* orthorhombic Ce<sub>2</sub>Ni<sub>4</sub>Ga<sub>3</sub> (space group Cmce, orthorhombic): r2SCAN E<sub>f</sub> -0.50 eV per atom
* hexagonal LiPd<sub>2</sub>Bi<sub>2</sub> (space group P-6m2, hexagonal): r2SCAN E<sub>f</sub> -0.31 eV per atom
* gurimite (Ba<sub>3</sub>V<sub>2</sub>O<sub>8</sub>): r2SCAN E<sub>f</sub> -3.15 eV per atom
* hexagonal V<sub>4</sub>GaC<sub>3</sub> (space group P6<sub>3</sub>/mmc, hexagonal): r2SCAN E<sub>f</sub> -0.60 eV per atom
* orthorhombic BaPtZn (space group Pnma, orthorhombic): r2SCAN E<sub>f</sub> -0.69 eV per atom
* monoclinic ordered Ba<sub>0.25</sub>Sr<sub>0.75</sub>Ag (space group Pm, monoclinic): r2SCAN E<sub>f</sub> -0.28 eV per atom
* rhombohedral NaCa<sub>3</sub>Pd<sub>8</sub> (space group R3m, rhombohedral): r2SCAN E<sub>f</sub> -0.62 eV per atom
* HgF2 (space group Fm-3m): r²SCAN+rVV10 E<sub>f</sub> -1.66 eV per atom [observed: formation enthalpy = -422.6 kJ/mol (cubic, 298 K)]
* rhombohedral KScSe<sub>2</sub> (space group R-3m, rhombohedral): r2SCAN E<sub>f</sub> -1.88 eV per atom
* rhombohedral PtSe<sub>2</sub> (space group R-3m, rhombohedral): r²SCAN+rVV10 E<sub>f</sub> -0.43 eV per atom
* tetragonal Sc<sub>4</sub>AgCd<sub>3</sub> (space group P4/mmm, tetragonal): r2SCAN E<sub>f</sub> -0.31 eV per atom
* Ba3In2O6 (space group I4/mmm): r²SCAN+rVV10 E<sub>f</sub> -2.48 eV per atom
* L12 Ni<sub>3</sub>Ge: r2SCAN E<sub>f</sub> -0.24 eV per atom [observed: formation enthalpy = -117 kJ/mol]
* orthorhombic SrRh<sub>2</sub>Ga<sub>3</sub> (space group Cmcm, orthorhombic): r2SCAN E<sub>f</sub> -0.74 eV per atom
* monoclinic BaCaFeN<sub>2</sub> (space group C2/m, monoclinic): r2SCAN E<sub>f</sub> -0.76 eV per atom
* monoclinic Bi<sub>3</sub>InTa<sub>4</sub>O<sub>16</sub> (space group P2, monoclinic): r²SCAN+rVV10 E<sub>f</sub> -2.48 eV per atom
* tetragonal Nb<sub>3</sub>Te<sub>2</sub> (space group I4/mmm, tetragonal): optB86b-vdW E<sub>f</sub> -0.34 eV per atom
* orthorhombic Cs<sub>2</sub>MnF<sub>8</sub> (space group Pnma, orthorhombic): r²SCAN+rVV10 E<sub>f</sub> -2.27 eV per atom
* BiMg2O2(PO4) (space group Cmcm): r2SCAN E<sub>f</sub> -2.50 eV per atom
* monoclinic Ca<sub>7</sub>Ag<sub>16</sub>PdTe<sub>16</sub> (space group C2/m, monoclinic): HSEsol E<sub>f</sub> -0.73 eV per atom
* tetragonal Li<sub>5</sub>Hg<sub>2</sub>Sn (space group I4/mmm, tetragonal): r²SCAN+rVV10 E<sub>f</sub> -0.40 eV per atom
* Cd2SeS (space group P3m1): HSE06 E<sub>f</sub> -0.76 eV per atom
* NASICON-type CaTi<sub>4</sub>(PO<sub>4</sub>)<sub>6</sub>: HSE06 E<sub>f</sub> -2.77 eV per atom
* In8AsP7 (space group F-43m): HSE06 E<sub>f</sub> -0.34 eV per atom
* orthorhombic Sr<sub>3</sub>Ni<sub>2</sub>Ga<sub>9</sub> (space group Immm, orthorhombic): r²SCAN+rVV10 E<sub>f</sub> -0.44 eV per atom
* orthorhombic PdAl<sub>6</sub> (space group Cmcm, orthorhombic): r2SCAN E<sub>f</sub> -0.18 eV per atom
* CdIn2Se4 (space group I-42m): r2SCAN E<sub>f</sub> -0.74 eV per atom
* Ba2YBiO6 (space group C2/m): r2SCAN E<sub>f</sub> -2.67 eV per atom
* triclinic Ca<sub>2</sub>PbAlF<sub>9</sub> (space group P-1, triclinic): r2SCAN E<sub>f</sub> -3.76 eV per atom
* monoclinic ScV<sub>3</sub>O<sub>9</sub> (space group C2/c, monoclinic): r²SCAN+rVV10 E<sub>f</sub> -2.79 eV per atom
* Hf5Ge3B (space group P63/mcm), no spin: r2SCAN E<sub>f</sub> -0.80 eV per atom
* MoAlB MAB phase: r2SCAN E<sub>f</sub> -0.48 eV per atom [observed: formation enthalpy = -132 kJ/mol, or -0.456 eV/atom (layered orthorhombic MoAlB, ceramic, 298 K, thermal analysis and calorimetry with literature data for MoB and Al)]